[MACE-MPA-0 (machine-learned potential)] Au4Cu2Pd3In3 [P3m1]: C11 = 70.61 GPa, C12 = 88.30 GPa, C13 = 69.89 GPa, C33 = 117.6 GPa, C44 = 24.51 GPa
[GGA-PBE] LiScCu2O4 [P4/mmm]: ρ = 4.789 g/cm3, mean NN distance = 2.027 Å, lattice constant a = 3.770 Å, c-axis lattice parameter = 5.929 Å, mean bond length between the Cu site and its 4 nearest neighbours = 1.902 Å
[DFT-LDA] Rb2ClBr [#99]: formation energy = -2.3 eV atom⁻¹
[GGA-PBEsol] In2Ga3AlP6 [#156] (remark: doubtful): ε(0) = 13
[GGA-PBEsol] MnFeSSe, two-dimensional structure (remark: doubtful): lattice constant a = 3.541 Å, lattice parameter b = 3.753 Å, mean NN distance = 2.230 Å, thickness between the outermost atoms = 2.698 Å
[DFT-LDA] Mn3AlC [#221]: mean density of states in a window of roughly ±0.2 eV centred on EF = 1.097 states/eV per atom, spin polarization near EF = -32.48 %, maximum local spin moment = 2.405 μB; vs observed: ordered moment = 1.25 μB (perovskite type, for Mn)
[SevenNet-0 (machine-learned potential)] A-type Y2O3: volume per atom = 14 Å³/atom; vs observed: Y2O3 (Ia-3): volume = 15.07 Å³/atom (298 K, diffraction)
[GGA-PBEsol] Ti4NbN5 [#166], +1.6% uniaxial strain along [0001], other dimensions held: mean density of states in a window of roughly ±0.2 eV centred on EF = 0.428 states/eV per atom, strain energy = 3.693 meV/atom, tension-positive uniaxial stress = 7.830 GPa
[GGA-PBEsol] PbZrO3 [#221], on the lattice of PbTiO3: harmonic mean of the directional hole effective masses = 0.380 m₀
[PET-OMAD-S (machine-learned potential)] CdBe3S2Se2 [#156]: bulk modulus B = 72 GPa
[SevenNet-l3i5 (machine-learned potential)] LuBiGa2O6 [#164]: bulk modulus B = 162 GPa
[GGA-PBE] Ba3CdTa2O9 [#164]: theoretical smallest valence-to-conduction band gap at the same k-point = 3.625 eV
[MACE-MPA-0 (machine-learned potential)] TiWC2 [R-3m], on the lattice of ZrWC2 (remark: without LO-TO splitting): ω_max(Γ) = 535 cm⁻¹
[PET-OMat-S (machine-learned potential)] InGa3Sb2As2 [Amm2] (remark: without LO-TO splitting): ω_max(Γ) = 219 cm⁻¹
[EAM (force field)] Fe9CoPt2 [#10], +1.2% shear strain between [001] and [010]: strain energy = 0.542 meV/atom, tangential stress = 1.256 GPa
[GGA-PBEsol] orthorhombic perovskite BaTiO3, +3% uniaxial strain along [010], other dimensions held: strain energy = 7.951 meV/atom, tension-positive uniaxial stress = 6.641 GPa
[r²SCAN] ZrSnTe4, two-dimensional structure, +2% biaxial strain in its plane (remark: doubtful): mean density of states in a window of roughly ±0.2 eV centred on EF = 0.296 states/eV per atom
[GGA-PBE] MgZn2O3 [Cm], +2% biaxial strain in the (010) plane, other dimensions held: theoretical smallest valence-to-conduction band gap at the same k-point = 1.280 eV; vs observed: MgZn2O3 (alloy, P63mc): band gap = 3.99 eV (film, optical transmission)
[GGA-PBE] CaAl2Si2-type BaCd2As2 [#164]: volume per atom = 28 Å³/atom
[HSE06@PBE] FeSi-type RuSi [P213]: theoretical band gap = 0.5 eV; vs observed: band gap = 0.31 eV (activated resistivity)
[GGA-PBE] ScInN2 [#129]: theoretical smallest valence-to-conduction band gap at the same k-point = 0.647 eV
[PET-OMAD-S (machine-learned potential)] Na3PBr6 [#225], at 1 GPa: volume per atom = 29 Å³/atom
[GGA-PBEsol] RbCdF3 [#221], on the lattice of CsCdF3 (remark: doubtful): harmonic mean of the directional hole effective masses = 0.943 m₀
[MACE-MPA-0 (machine-learned potential)] MnFe3 [P4/mmm]: volume per atom = 11 Å³/atom